{"compound": "InTe", "system": "Sn_In in a sheet, 1/18 substitution", "method": "DFT-PBEsol", "calculated widest DOS gap near the Fermi level E_F [eV]": 1.114, "calculated energy gap between occupied and unoccupied states [eV]": 0.000}
{"compound": "Ge₅Si (010) surface", "space_group": "Imm2", "system": "12.1 Å film with H-terminated surfaces", "method": "optB88-vdW", "EA [eV]": 3.88}
{"compound": "ordered Mg₀.₁₂₅Zn₀.₈₇₅O", "space_group": "Amm2", "system": "N_O (site 3 of 5), 4.17% N-doped", "method": "DFT-PBEsol", "net μ_spin per cell [μ_B]": 1, "highest spin moment of any atom [μ_B]": 0.301}
{"compound": "ordered Sc₀.₈In₀.₂N (100) surface", "space_group": "C2/m", "system": "slab thickness = 13.8 Å", "method": "revPBE", "remark": "doubtful: it includes the strain energy of another functional's geometry", "surface energy [J m⁻²]": 3.15}
{"compound": "perovskite BaSnO₃", "system": "V_Ba⁰, calculated in a cell of 35 atoms", "method": "DFT (LDA)", "remark": "doubtful: the moment doesn't fit the electron count, so bands are partly filled on this k-mesh", "net μ_spin per cell [μ_B]": 1.593, "highest spin moment of any atom [μ_B]": 0.086}
{"compound": "BaLiTeF", "space_group": "P4/nmm", "system": "(100) surface, 4.5 Å film", "method": "DFT-PBEsol", "surface energy [J m⁻²]": 0.52}
{"compound": "W₂Mo₂S₇Se", "space_group": "Pm", "system": "nanosheet, 1 monolayer", "method": "DFT (LDA)", "remark": "doubtful", "EA [eV]": 4.15}
{"compound": "ordered Ge₀.₅Si₀.₅O₂ (110) surface", "space_group": "C222₁", "system": "slab thickness = 15.0 Å", "method": "DFT-PBE", "VBM depth below vacuum [eV]": 8.33}
{"compound": "Zr₅Al₂C₃", "space_group": "R3̄m", "system": "Al_Zr⁰ (site 1 of 3), calculated in a cell of 30 atoms", "method": "DFT-PBEsol", "mean outward NN displacement Δr around the defect [Å]": -0.026, "largest host-atom relaxation distance [Å]": 0.055}
{"compound": "ordered Mg₀.₅Zn₀.₅O", "system": "(010)-oriented film, ~11 Å thick ({10-10} of the parent hexagonal lattice), outermost Mg replaced by Sn", "method": "HSE06@PBE", "calculated minimum direct band gap [eV]": 3.247}
{"compound": "Zr₃CN₂ (001) surface", "space_group": "I4/mmm", "system": "slab thickness = 20.8 Å", "method": "DFT-r2SCAN", "electronic DOS in a window of about ±0.2 eV centered on the Fermi energy [states/eV per atom]": 0.238}
{"compound": "Ga₂AlN₂P", "space_group": "P3m1", "method": "DFT-PBEsol", "electronic DOS in a window of about ±0.4 eV centered on the Fermi energy [states/eV per atom]": 0.068}
{"compound": "FeCoNi", "space_group": "P3m1", "measured": "FeCoNi (alloy, Fm-3m): Poisson's ratio = 0.34 (isotropic average from single-crystal sound velocities)", "method": "PET-OMat-S (machine-learned potential)", "C44 [GPa]": 42.48, "ν (Hill average)": 0.348, "polycrystalline longitudinal elastic wave velocity v_l [km s⁻¹]": 5.316, "transverse sound velocity v_t of the polycrystalline aggregate [km s⁻¹]": 2.569, "elastic-constant Debye temperature T_D [K]": 385.4}
{"compound": "Ni₂B (101) surface", "space_group": "I4/mcm", "system": "slab thickness = 8.0 Å", "method": "DFT-PBEsol", "avg. NN distance r_NN [Å]": 2.036, "film thickness measured between the outermost atomic centers [Å]": 6.741, "minimum nearest-neighbour distance [Å]": 1.992}
{"compound": "Ba₂ZrTiO₆", "space_group": "Fm3̄m", "method": "DFT-r2SCAN", "a-axis lattice constant [Å]": 8.196, "crystal density [g cm⁻³]": 6.150, "avg. NN distance r_NN [Å]": 2.183, "average distance from Ba to its 12 nearest neighbors [Å]": 2.898}
{"compound": "In3PAs2", "space_group": "P3m1", "system": "(11-20) surface, 4.3 Å film", "method": "HSEsol", "VBM depth below vacuum [eV]": 5.62}